DFT results

Y₂C₃N₆ (space group C2/m), (001) biaxial strain, ε = -2.4% by r²SCAN → energy relative to the unstrained cell 9.061 meV/atom, mean in-plane stress, positive in tension -4.575 GPa
Hf2VRu (space group P4/mmm), on the lattice of Hf2TaRu by r²SCAN → density of states within about 0.2 eV of the Fermi level 1.179 states/eV per atom, mean Fermi velocity 3.296 10⁵ m/s, shear modulus (Hill average) 69.34 GPa, Young's modulus (Hill average) 175.4 GPa, elastic constant C11 263.9 GPa, elastic constant C12 69.73 GPa
titanium(IV) selenide (TiSe₂) (space group P6₃mc), (0001) biaxial strain, ε = -0.8% by rev-vdW-DF2 → volume 21.7 Å³/atom; vs experimental value: unstrained TiSe2 (P-3m1): volume 21.80 Å³/atom (diffraction)
ordered W₀.₅Mo₀.₅O₃, 2D form by PBEsol (remark: doubtful) → ionization energy 8.82 eV
Ca6SSe3Te2 (space group C2/m) by HSE06 → formation energy -2.07 eV/atom
CdSe (space group R3m) by N12 → hole mass (harmonic mean over directions) 0.169 m_e; vs experimental value: CdSe (P63mc): hole mass 0.6 m_e (density-of-states)
InB6N4As3 (space group Imm2), -2.4% biaxial strain in the (010) plane by PET-OMAD-S (machine-learned potential) → volume 9.8 Å³/atom
HfSSe (space group Pm) by r2SCAN+rVV10 → volume 23.8 Å³/atom